Simulation summary

| formula | space group | case | functional | result | experiment |
|---|---|---|---|---|---|
| defect chalcopyrite zinc indium selenide | - | - | AFQMC on the volume (with the RPA's size correction) | AFQMC bulk modulus 40.2 GPa; AFQMC equilibrium volume 26.61 A^3/atom; volume correction ΔV/V from AFQMC -3.1 % | volume 26.60 Å³/atom (diffraction) |
| orthorhombic silicon diarsenide | - | - | HSE06, with r²SCAN's spin-orbit correction | theoretical absorber band gap in the cell 1.50 eV | - |
| 4H-BaRuO3 | P63/mmc | - | r2SCAN | formation energy per atom -2.05 eV atom⁻¹ | - |
| PrFe4B4 | P42/n | - | r2SCAN | Γ-point spin-phonon shift 114 cm^-1; lowest q = 0 optical vibrational frequency among the two magnetically ordered states 46 cm^-1 | - |
| chalcopyrite BeSnAs₂ | I-42d, #122 | - | r²SCAN+rVV10 | atomic volume 22.0 A^3/atom | - |
| RbAuO₂ | Cmcm, #63 | - | r2SCAN | net magnetization 0.00 μ_B/atom | - |
| SrWN₃ | P1, #1 | - | HSE06 | theoretical band gap 1.98 eV | - |
| BaW₂O₆ | Cmcm, #63 | - | HSE06 | net magnetization 0.11 μ_B/atom | - |
| YPd₄Al₈ | I4/mmm, #139 | - | r2SCAN | bulk modulus 133 GPa | - |
| Fe₇Al₁₂ | P-1, #2 | - | PBEsol | bulk modulus 137 GPa | - |
| Y₄SbTe₃ | I4/mmm, #139 | - | r²SCAN+rVV10 | formation energy per atom -1.54 eV atom⁻¹ | - |
| VS | P63/mmc | - | r²SCAN with spin-orbit coupling in second variation | r2SCAN orbital moment on the atom with the largest magnetic moment -0.019 μB | - |
| sodium permanganate (NaMnO₄) | P2₁/c, #14 | - | r²SCAN+rVV10 | ρ 2.93 g/cm3; ΔE vs. competing phases 71 meV per atom; atomization energy per atom 4.18 eV atom⁻¹ | - |
| alpha-tellurium dioxide | P4₁2₁2, #92 | - | HSE06 | theoretical band gap 4.16 eV | optical gap 3.75 eV (α) |
| lithium zinc phosphide (LiZnP) | F-43m, #216 | gap: HSE06, wavelength: 589, thickness: 500 | an independent-particle absorption spectrum (r²SCAN, shifted to HSE06's gap) | theoretical optical absorption edge minus bandgap 0.73 eV; RI at 589 nm 3.18; double refraction for 589 nm light 0.000 | - |
| BaMg2S3 | Immm | - | r2SCAN | formation energy per atom -1.90 eV atom⁻¹ | - |
| BiMg₂FeO₆ | R3, #146 | - | r2SCAN | formation energy per atom -1.93 eV atom⁻¹ | - |
| Cu₂MgGeTe₄ | I-42m, #121 | - | AMSET (on r²SCAN's bands) | electron mobility μ_n in the solar cell 583.5 cm²/(V s); μ_h in the photovoltaic cell 329.2 cm²/(V s) | - |
| FeRh4Al5 | P4/mmm | element: Fe | r2SCAN | ⁵⁷Fe IS range over all sites 0.00 mm/s; ⁵⁷Fe quadrupole splitting 0.33 mm/s | - |
| InZr₃N₂ | P6₃/mmc, #194 | - | r2SCAN | formation energy per atom -1.44 eV atom⁻¹ | - |
| Nd₂Ti₃O₈Br₂ | Pbcn, #60 | - | r²SCAN+rVV10 | bulk modulus 94 GPa | - |
| KInO2 | R-3m | - | HSE06 | theoretical band gap 3.81 eV | - |
| Co2GeSi | P21 | - | r2SCAN | ρ 8.06 g/cm3; ΔE vs. competing phases 70 meV per atom; atomization energy per atom 4.72 eV atom⁻¹; N(E_F) 0.19 per eV per atom | - |
| Ca₂PbSnTe₄ | R-3m, #166 | - | r2SCAN | theoretical band gap 1.58 eV | - |